Calculated properties

Compound & Symmetry & Case & Theory & Remark & Result & observed \\
\hline
HfSeTe & P21/m & sheet, 2 layers & r2SCAN+rVV10 & - & calculated lowest direct bandgap 0.340 eV & - \\
VB$_{3}$ & #166 & neutral vacant B site (Va$_{B}$) (4-fold site), calculated in a cell of 32 atoms & HISS & - & density of states within about 0.4 eV of the Fermi energy 0.194 states/eV per atom & - \\
Ti$_{2}$TaGe$_{6}$ & #21 & - & HSE & - & density of states within about 0.2 eV of the Fermi energy 0.262 states/eV per atom & - \\
2H-MoS$_{2}$ & #194 & Ge on the Mo site (Ge$_{Mo}$), 1 in every 8 substituted & LDA & doubtful: it includes the strain energy of another functional's geometry & substitution energy 5.25 eV & - \\
KScTi$_{2}$O$_{6}$ & #15 & (0 0 1) surface, t$_{film}$ = 8.8 Å & HSE & - & calculated band-gap energy 4.92 eV & - \\
Sb$_{5}$Se$_{8}$ & #216 & (0 0 1) surface, t$_{film}$ = 5.8 Å & HSEsol & - & density of states within about 0.2 eV of the Fermi energy 0.312 states/eV per atom & - \\
Sc$_{3}$Co$_{2}$Pd & #123 & - & PBEsol+DMFT & - & largest persistent d-electron local moment in the paramagnet 0.333 μB; max. d-shell μ$_{inst}$ 1.431 μB & - \\
Au8Sn & I4/mmm & (110) surface, 12.5 Å film & r²SCAN & - & surface energy 1.04 J/m2 & - \\
theta-TaN & P-6m2 & (11-20) surface, 4.4 Å film & r²SCAN & - & surface energy 3.51 J/m2 & - \\
InGaNAs & #26 & (1 1 0) surface, t$_{film}$ = 9.9 Å & N12 & - & electron affinity 4.19 eV & - \\
Sn$_{2}$HgO$_{2}$Cl$_{2}$ & #12 & - & MS1 & - & electron effective mass 0.72 m₀ & - \\
BaPd$_{3}$Ga$_{2}$ & #191 & neutral vacant Ga site (Va$_{Ga}$), supercell size: 36 atoms, reference: pure elements & HSE & doubtful: it includes the strain energy of another functional's geometry & formation energy 1.75 eV & - \\
Cs$_{2}$Ba$_{3}$Cu$_{2}$Sb$_{2}$S$_{10}$ & #2 & Br on the S site (Br$_{S}$) (site 1 of 5), 1 in every 20 substituted & SevenNet-0 (machine-learned potential) & - & substitution energy -0.52 eV & - \\
Hg$_{2}$ZnTe$_{3}$ & #156 & - & r²SCAN & - & lattice parameter a 4.536 angstrom; c 11.15 angstrom; ρ 7.098 g cm⁻³; average nearest-neighbor distance 2.746 angstrom; minimum atomic pair distance r$_{min}$ 2.645 angstrom & - \\
Hf$_{2}$TiSi$_{2}$ & #12 & - & HSE & - & density of states within about 0.4 eV of the Fermi energy 0.437 states/eV per atom & - \\
Zn$_{4}$STe$_{3}$ & #121 & - & PBEsol+D3 & doubtful: it includes the strain energy of another functional's geometry & heat of formation -0.31 eV per atom & - \\
Ca3Pt2Au & Cmmm & (100) surface, 9.8 Å film & r²SCAN & - & surface energy 0.71 J/m2 & - \\
Nb$_{4}$SnC$_{2}$S & #187 & (11$\bar{2}$0) surface, t$_{film}$ = 4.9 Å & r²SCAN & - & electron work function 3.79 eV & - \\
Ge2SeTe & Pmc21 & sheet, 1 layer & MS1 & doubtful: it includes the strain energy of another functional's geometry & heat of formation -0.03 eV per atom & - \\
Pb$_{2}$CdS$_{3}$ & #71 & - & GGA-PBEsol & - & atomic volume 23.6 Å³ per atom & - \\
IrIBr$_{2}$ & #5 & - & r2SCAN+rVV10 & - & calculated band-gap energy 1.55 eV & - \\
Mg$_{3}$La$_{4}$ & #65 & neutral vacant Mg site (Va$_{Mg}$) (site 2 of 2), calculated in a cell of 28 atoms & HSE12s & - & density of states within about 0.4 eV of the Fermi energy 1.211 states/eV per atom & - \\
Zr6N5 & C2/m & C substituting for N (site 1 of 3), 1 in 15 & SevenNet-0 (machine-learned potential) & - & substitution energy 1.36 eV & - \\
Bi$_{3}$TeSe$_{3}$ & #11 & Sb on the Bi site (Sb$_{Bi}$) (next to 4 Se and 2 Te), 1 in every 12 substituted & PET-OMat-S (machine-learned potential) & - & substitution energy 0.23 eV & - \\
Ag$_{4}$CuIn$_{3}$ & #156 & neutral vacant In site (Va$_{In}$) (site 2 of 3), calculated in a cell of 32 atoms & GGA-PBEsol & doubtful & density of states within about 0.4 eV of the Fermi energy 0.268 states/eV per atom & - \\
BaIrS2 & Cmcm & - & MACE-MPA-0 (machine-learned potential) & - & θ$_{D}$^el 199.2 K & - \\
Ga$_{4}$BNP$_{4}$ & #8 & - & MACE-MPA-0 (machine-learned potential) & - & heat of formation -0.26 eV per atom & - \\
Ga2Al3N5 & C2/m & neutral O interstitial, 40-atom cell & r2SCAN0 & - & calculated maximum gap around the Fermi energy 5.250 eV; calculated highest occupied to lowest unoccupied eigenvalue gap 5.250 eV & Ga2Al3N5 (alloy, P63mc): band gap = 5.0 eV (film, 10 K, band-edge photoluminescence peak) \\
Bi6S11I & Cm & far pair & r2SCAN+D3(BJ) & - & calculated maximum gap around the Fermi energy 1.099 eV; calculated highest occupied to lowest unoccupied eigenvalue gap 1.099 eV & - \\
Tl$_2$LaRbI$_6$ & No. 146 & In dopant on a Tl site ($\mathrm{In_{Tl}}$) (site 1 of 2), 1 in 6 & r²SCAN & - & calculated maximum gap around the Fermi energy 2.795 eV; calculated highest occupied to lowest unoccupied eigenvalue gap 2.795 eV & - \\
scheelite SrWO$_{4}$ & - & (1 0 1) surface, t$_{film}$ = 4.9 Å & HSE & - & average nearest-neighbor distance 1.876 angstrom; z$_{max}$ − z$_{min}$ of the slab's atomic positions 4.410 angstrom; minimum atomic pair distance r$_{min}$ 1.757 angstrom & - \\
BaRhPdSb2 & P4/nmm & - & GGA-PBEsol & - & heat of formation -0.78 eV per atom & - \\